{"formula": "cubic niobium monocarbide", "xc": "GGA-PBEsol", "remark": "doubtful", "electrical resistivity at 300 K [μΩ-cm]": 18, "measured": "resistivity = 19 μΩ cm"}
{"formula": "Zr2CN", "sg": "R-3m, No. 166", "xc": "r²SCAN", "electrical resistivity at 300 K [μΩ-cm]": 13}
{"formula": "HfTaN2", "sg": "P-6m2", "xc": "r²SCAN", "electrical resistivity at 300 K [μΩ-cm]": 29}
{"formula": "diyttrium carbide", "sg": "R-3m, No. 166", "xc": "GGA-PBEsol", "electrical resistivity at 300 K [μΩ-cm]": 50, "measured": "resistivity = 217 μΩ cm (polycrystal, 300 K)"}
{"formula": "BaIn4", "sg": "I4/mmm, No. 139", "xc": "GGA-PBEsol", "remark": "doubtful: the k-mesh, or the interpolation on it, may be too coarse", "electrical resistivity at 300 K [μΩ-cm]": 30}
{"formula": "β-Sn", "sg": "I41/amd", "case": "+2.4% biaxial strain in the (001) plane", "xc": "GGA-PBEsol", "electrical resistivity at 300 K [μΩ-cm]": 11, "measured": "unstrained Sn (β, I41/amd): resistivity = 12 μΩ cm (293.15 K)"}
{"formula": "NiAs-type SnCu", "case": "under uniaxial strain of +2% in the [0001] direction", "xc": "r²SCAN", "electrical resistivity at 300 K [μΩ-cm]": 6}
{"formula": "TiAgCuAl", "sg": "P4mm, No. 99", "xc": "r²SCAN", "electrical resistivity at 300 K [μΩ-cm]": 17}